Simulation summary

According to DFT (PBE), half-Heusler MnPtSn (ε_biax = +1% in the (111) plane) has a D(E) averaged from about 0.2 eV below to about 0.2 eV above EF of 0.612 states/eV per atom, a mean Fermi speed of 5.148 10⁵ m/s, a degree of spin polarisation around EF of -20.79 % and a largest atomic spin magnetic moment of 3.661 μB. In experiments on unstrained MnPtSn (cubic half-Heusler, F-43m), the ordered moment is 3.52 μB (for Mn, 2 K, powder neutron diffraction).

At the DFT (PBE) level, cubic Laves phase ZrMn₂ shows a D(E) averaged from about 0.2 eV below to about 0.2 eV above EF of 1.055 states/eV per atom, a degree of spin polarisation around EF of 37.04 % and a largest atomic spin magnetic moment of 0.839 μB.

According to DFT (PBE), C54 titanium digermanide has a D(E) averaged from about 0.2 eV below to about 0.2 eV above EF of 0.355 states/eV per atom.

According to PBE+rVV10L, PtTe (R3̄m, No. 166) (ε_biax = -1% in the (0001) plane) has a D(E) averaged from about 0.2 eV below to about 0.2 eV above EF of 0.478 states/eV per atom and a mean Fermi speed of 8.351 10⁵ m/s.

At the WC level, AgInSn₂ (P6̄m2, No. 187) (remark: doubtful) shows a D(E) averaged from about 0.2 eV below to about 0.2 eV above EF of 0.433 states/eV per atom.

According to LAK, ScTaC₂ (R3̄m, No. 166) has a D(E) averaged from about 0.2 eV below to about 0.2 eV above EF of 0.112 states/eV per atom.

According to DFT-LDA, hcp Au (P63/mmc) has a D(E) averaged from about 0.2 eV below to about 0.2 eV above EF of 0.297 states/eV per atom and a mean Fermi speed of 12.94 10⁵ m/s.

According to DFT (PBEsol), platinum dibismuthide (P3̄m1, No. 164) (input structure in space group C2/m) has a D(E) averaged from about 0.2 eV below to about 0.2 eV above EF of 0.613 states/eV per atom and an energy relative to the Pa3̄ phase of 44.76 meV atom⁻¹.

At the vdW-DF-C09 level, ordered Ta₀.₅Nb₀.₅N (P6̄m2, No. 187) (lattice parameters set to TaNbC₂ values) (remark: doubtful) shows a D(E) averaged from about 0.2 eV below to about 0.2 eV above EF of 0.089 states/eV per atom.

According to DFT (PBE), ordered NiGe₀.₅Si₀.₅ (Pmc2₁, No. 26) has a D(E) averaged from about 0.2 eV below to about 0.2 eV above EF of 0.274 states/eV per atom.

At the DFT (PBEsol) level, LiNiH2 (P4/mmm) (at 10 GPa) shows a D(E) averaged from about 0.2 eV below to about 0.2 eV above EF of 0.167 states/eV per atom and a mean Fermi speed of 7.405 10⁵ m/s.

At the DFT (PBE) level, Mn3Si (Pm-3m) (on the lattice of Ni3Si) shows a D(E) averaged from about 0.2 eV below to about 0.2 eV above EF of 0.977 states/eV per atom, a degree of spin polarisation around EF of 62.21 % and a largest atomic spin magnetic moment of 1.548 μB. Experimentally, unstrained Mn3Si (DO3, Fm-3m) has an ordered moment of 1.72 μB (for Mn, B site).

At the DFT (PBEsol) level, Ru₂ZrN₃ (I4/mmm, No. 139) shows a D(E) averaged from about 0.2 eV below to about 0.2 eV above EF of 0.605 states/eV per atom, a degree of spin polarisation around EF of 1.34 % and a largest atomic spin magnetic moment of 0.506 μB.

According to DFT (PBE), body-centered cubic tantalum has a D(E) averaged from about 0.2 eV below to about 0.2 eV above EF of 1.307 states/eV per atom and a mean Fermi speed of 6.095 10⁵ m/s.

According to DFT (PBEsol), AgSb2Au (Cmmm) (at 1.5 GPa) has a D(E) averaged from about 0.2 eV below to about 0.2 eV above EF of 0.386 states/eV per atom and a mean Fermi speed of 12.22 10⁵ m/s.

At the AM05 level, fluorite-type CoSi2 (Fm-3m) shows a D(E) averaged from about 0.2 eV below to about 0.2 eV above EF of 0.336 states/eV per atom and a mean Fermi speed of 7.597 10⁵ m/s.

At the DFT (PBEsol) level, TiCrCo4 (F-43m) (-1.5% biaxial strain in the (001) plane) shows a D(E) averaged from about 0.2 eV below to about 0.2 eV above EF of 1.512 states/eV per atom, a degree of spin polarisation around EF of -10.84 % and a largest atomic spin magnetic moment of 2.526 μB.

According to DFT (PBEsol), rutile NbO2 (P42/mnm) has a D(E) averaged from about 0.2 eV below to about 0.2 eV above EF of 0.509 states/eV per atom.

At the r2SCAN meta-GGA level, L10 NiCu (P4/mmm) (+4.5% biaxial strain in the (100) plane) (remark: doubtful) shows a D(E) averaged from about 0.2 eV below to about 0.2 eV above EF of 1.057 states/eV per atom.

According to DFT-LDA, 1T-titanium diselenide has a D(E) averaged from about 0.2 eV below to about 0.2 eV above EF of 0.322 states/eV per atom and a mean Fermi speed of 4.535 10⁵ m/s.

According to DFT (PBEsol), CoNiSi2 (Pmn21) (-1.5% biaxial strain in the (100) plane, other dimensions held) has a D(E) averaged from about 0.2 eV below to about 0.2 eV above EF of 0.337 states/eV per atom.

At the DFT (PBE) level, ordered Hf₀.₅Ti₀.₅Si (P2₁/m, No. 11) shows a D(E) averaged from about 0.2 eV below to about 0.2 eV above EF of 0.282 states/eV per atom.

According to DFT (PBE), Mg₃Au₃GaSb (R3m, No. 160) (lattice parameters set to Ag₃Au₃GaSb values) has a D(E) averaged from about 0.2 eV below to about 0.2 eV above EF of 0.309 states/eV per atom.

At the DFT (PBEsol) level, TaV₂MoSe₆ (R3, No. 146) (ε_biax = +2.25% in the (0001) plane) (remark: doubtful) shows a D(E) averaged from about 0.2 eV below to about 0.2 eV above EF of 0.480 states/eV per atom and a largest atomic spin magnetic moment of 1.930 μB.